Calculated properties

Compound	Space group	Case	Theory	Remark	Result	observed
K2SbNbO6	Fm-3m, No. 225	-	DFT (PBE)	-	bulk modulus 149 GPa	-
NaYZr2O6	Amm2, No. 38	under 6 GPa pressure	DFT (PBE)	-	a-axis length 8.203 angstrom; b-axis lattice constant 5.673 angstrom; unit cell dimension c 5.861 angstrom; density 4.753 g cm⁻³; average nearest-neighbor distance 2.078 angstrom; shortest Na–neighbor distance in the first coordination shell 2.410 angstrom	-
WTiC	R3m	-	DFT (PBEsol)	-	average volume per atom 12.4 A^3/atom	-
wurtzite BN	-	-	HSEsol	-	calculated band gap 6.44 eV	BN (hexagonal, P63/mmc): band gap 6.4 eV (approximate)
Nb2S3Se	-	sheet, +4.8% biaxial strain in its plane	DFT (PBE)	-	density of states within about 0.2 eV of the Fermi energy 0.874 states/eV per atom; elastic strain energy 58.52 meV/atom; mean normal membrane stress (tension positive) 5.349 N/m	-
CsO3Cl	R3m, No. 160	+1.5% (11-20) biaxial strain	DFT (PBE)	-	a-axis length 6.539 angstrom; density 3.270 g cm⁻³; average nearest-neighbor distance 1.867 angstrom; shortest Cl–neighbor distance in the first coordination shell 1.510 angstrom; longest center-to-vertex distance in the Cl coordination polyhedron 1.511 angstrom; lattice strain Δd/d0 of the (11-20) planes -1.035 %	unstrained CsO3Cl (R3m): a = 6.424, c = 8.254 Å (298 K, X-ray diffraction), density 3.57 g/cm³
BAlN2	P-4m2, No. 115	-0.5% (001) biaxial strain	DFT (PBEsol)	-	lattice strain Δd/d0 of the (001) planes 0.334 %	-
CoAs	P63mc, No. 186	-	r2SCAN meta-GGA	-	net spin moment 0.47 μ_B/atom	-
ordered Si1.5Sn0.5C	P3m1, No. 156	under 8 GPa pressure	rev-vdW-DF2	-	average volume per atom 13.7 A^3/atom	-
Ti2CCl2 MXene	-	-	DFT-LDA	-	density of states within about 0.2 eV of the Fermi energy 0.326 states/eV per atom	-
ordered Cs0.5Na0.5Cl	R-3m, No. 166	-	DFT (PBE)	-	density 2.902 g cm⁻³; average nearest-neighbor distance 3.093 angstrom; a-axis length 4.446 angstrom; unit cell dimension c 22.74 angstrom; mean distance d_avg of the 6 nearest atoms from the Cs site 3.429 angstrom	-
omega-phase Ti	-	-	r2SCAN meta-GGA	doubtful: the average over energy may be far from the value at the Fermi level itself, and can even change the other way	density of states within about 0.2 eV of the Fermi energy 0.803 states/eV per atom	-
FeCo6Pt7	P4/mmm, No. 123	-1.5% (001) biaxial strain	DFT (PBE)	-	net spin moment 1.20 μ_B/atom	-
2H-Ag	-	-	r²SCAN+rVV10	-	density of states within about 0.2 eV of the Fermi energy 0.274 states/eV per atom	-
TaZrCN	P3m1	+2.4% uniaxial strain along [1-100], other dimensions held	r²SCAN+D3(BJ)-ATM	-	density of states within about 0.2 eV of the Fermi energy 0.689 states/eV per atom; average Fermi velocity 2.902 10⁵ m/s; elastic strain energy 9.826 meV/atom; tension-positive uniaxial stress 10.99 GPa	-
Sc2Ge2Te5	P-3m1, No. 164	-	MS2	doubtful: it includes the strain energy of another functional's geometry	enthalpy of formation -0.71 eV atom⁻¹	-